Calculated properties

MS2 predicts that CaMg2Sb2 in P-3m1, trigonal (+1.5% equibiaxial strain in (0001)) has a computed band gap of 0.82 eV.
LDA (VWN) gives Ca3O2Se in P-3m1, trigonal an effective mass of electrons of 0.48 m0.
MACE-MPA-0 (machine-learned potential) gives In2GaAlS6 in P-6m2, hexagonal a lowest zone-center optical phonon frequency (negative if imaginary) of -83.54 1/cm.
PET-MAD-S 1.6 (machine-learned potential) predicts that AgCu3Ni2Sn2 in Amm2, orthorhombic (-3% equibiaxial strain in (010)) has an E(ε) − E(0) of 7.802 meV atom⁻¹ and a mean in-plane stress σ∥ (positive = tensile) of -1.978 GPa.
PBE predicts that Sc2InGaN4 in Pmm2, orthorhombic (+0.5% equibiaxial strain in (001)) has an E(ε) − E(0) of 0.660 meV atom⁻¹ and a mean in-plane stress σ∥ (positive = tensile) of 2.021 GPa.
RPBE gives SrSnO3 in Pm-3m (at 10 GPa) an average volume per atom of 13.5 Å³ per atom. When SrSnO3 (Pnma) at ambient pressure is measured, the volume is 13.13 Å³/atom (diffraction).
PBE predicts that a sheet of GaTe has an electron affinity of 3.89 eV.
PBE+D3(BJ) gives AlPS4 in P-42c (remark: without LO-TO splitting) a highest Γ-point phonon frequency of 583 1/cm.
AM05 predicts that GeS in R3m has an average volume per atom of 19.5 Å³ per atom. In experiments on GeS (Pnma), the volume is 20.54 Å³/atom (diffraction).
PBE+D3(BJ) predicts that Hf4S7Se in P3m1 (-1.5% biaxial strain in the (0001) plane) has a unit-cell edge length a of 7.129 Å, a unit cell dimension c of 5.858 Å, a calculated density of 6.551 g/cm^3, an average distance from each atom to its closest neighbor of 2.536 Å, a distance from sulfur to the closest atom in its first coordination shell of 2.523 Å and a distance from S to its farthest first-shell neighbor of 2.538 Å.
PBEsol gives AgAuGa2O4 in P-6m2, hexagonal a K0 of 165 GPa.
PBE+D3(BJ) gives hcp Cd in P63/mmc an average volume per atom of 21.4 Å³ per atom. Experiment gives it a volume of 21.59 Å³/atom (diffraction).
PBE predicts that γ-TeO2 (+0.8% strain applied along the [100] axis) has a unit-cell edge length a of 4.512 Å, a b lattice parameter of 5.111 Å, a unit cell dimension c of 8.811 Å, a calculated density of 5.218 g/cm^3, an average distance from each atom to its closest neighbor of 1.899 Å and a distance from tellurium to the closest atom in its first coordination shell of 1.882 Å. As measured, TeO2 (P212121) has a = 4.351, b = 4.898, c = 8.576 Å (diffraction, on the paper's own axes). As measured, unstrained TeO2 (tetragonal 422, P41212) has a density of 5990 kg/m³.
PBE gives Pt2Ni2GeSi3 in Pm (+2% uniaxial strain along [100]) an electronic density of states near the Fermi level (within about 0.2 eV) of 0.275 states/eV per atom, an E(ε) − E(0) of 3.060 meV atom⁻¹ and a uniaxial stress σ (positive in tension) of 3.115 GPa.
PBE gives phi-AgIn2 in I4/mcm, tetragonal (+3.6% equibiaxial strain in (100)) an average volume per atom of 24.5 Å³ per atom. Experiment gives unstrained AgIn2 (I4/mcm) a volume of 22.17 Å³/atom (diffraction).
PET-MAD-S 1.6 (machine-learned potential) gives HfZr5N6 in Cm, monoclinic a lowest zone-center optical phonon frequency (negative if imaginary) of 140.4 1/cm.
PBEsol predicts that Hg6SSe2Te3 in P3m1, trigonal has a formation energy from the elements of -0.14 eV atom⁻¹.
HSE06@PBE predicts that PbAl2ZrO6 in R32, rhombohedral has a computed band gap of 3.67 eV.
PBEsol gives W2GeSi3 in Cmmm (-2% uniaxial strain along [100]) a unit-cell edge length a of 6.329 Å, a b lattice parameter of 15.86 Å, a unit cell dimension c of 3.247 Å, a calculated density of 10.69 g/cm^3, an average distance from each atom to its closest neighbor of 2.610 Å and a distance from tungsten to the closest atom in its first coordination shell of 2.597 Å.
LDA gives ZrSe2 in P4_2/nmc, tetragonal a computed band gap of 0.34 eV. As measured, ZrSe2 (P-3m1) has a band gap of 1.18 eV.
LDA predicts that ordered Cd0.5Hg0.5S in P3m1, trigonal (-1% strain applied along the [0001] axis) (remark: doubtful: the gap is so narrow that the bands may be crossed or inverted) has a computed band gap of 0.06 eV.
PBE predicts that NiO in Fm-3m (remark: not the ground state) has a calculated density of 6.631 g/cm^3, an average distance from each atom to its closest neighbor of 2.107 Å, a unit-cell edge length a of 4.214 Å and a ⟨d⟩ from the Ni site to its 6 NNs of 2.107 Å. In the lab, NiO (Fm-3m) shows a density of 6.69 g/cm³ (293 K) and a = 4.176 Å (rock-salt, cubic phase, stated for above the Neel temperature).
AM05+U gives MnFeC2O6 in R-3, rhombohedral a largest local spin magnetic moment μ_spin of 4.668 μB.
MACE-MPA-0 (machine-learned potential) gives L10 NiFe in P4/mmm, tetragonal an average volume per atom of 11.4 Å³ per atom. As measured, it has a volume of 11.49 Å³/atom (diffraction).